Within optB88-vdW, tetragonal AlO (space group I4/mmm) is found to have a calculated Eg (direct) of 3.431 eV. trigonal O₂SSc₂ (space group P-3m1) was studied in GGA-PBEsol, where its harmonic mean of the directional hole effective masses equals 0.677 m0, its shear modulus (VRH average) equals 79.12 GPa, its isotropic Young's modulus in the Voigt–Reuss–Hill (VRH) scheme equals 201.7 GPa, its elastic stiffness constant C11 equals 244.9 GPa and its elastic stiffness constant C12 equals 107.4 GPa. Within GGA-PBEsol, orthorhombic Cd₂Hg₃S₃Se₂ (space group Imm2) (-1.2% isotropic strain within the (001) plane) (remark: without LO-TO splitting) is found to have a highest-frequency Γ mode without LO–TO splitting of 269 cm-1. rhombohedral Rb₃SbTe₃ (space group R3m) was studied in MACE-MPA-0 (machine-learned potential) (remark: without LO-TO splitting), where its highest-frequency Γ mode without LO–TO splitting equals 151 cm-1. Within rVV10, tetragonal BiI₂O₂Y (space group P4mm) (+2% isotropic strain within the (001) plane) is found to have a volume of 25 Å3/atom. Mo2IrCuAl2 (space group F222) was studied in r²SCAN+SOC, where its volume equals 15 Å3/atom. orthorhombic Se₂Si (space group C222₁) was studied in r²SCAN (remark: without LO-TO splitting), where its highest-frequency Γ mode without LO–TO splitting equals 459 cm-1. When Se2Si (bulk chain structure of edge-sharing tetrahedra, Ibam) is measured, the highest zone-centre phonon is 515 cm⁻¹ (Raman). CaTiO3 (space group R-3) was studied in r²SCAN, where its volume equals 12 Å3/atom. Measurements on CaTiO3 (Pnma) find a volume of 11.18 Å³/atom (298 K, diffraction).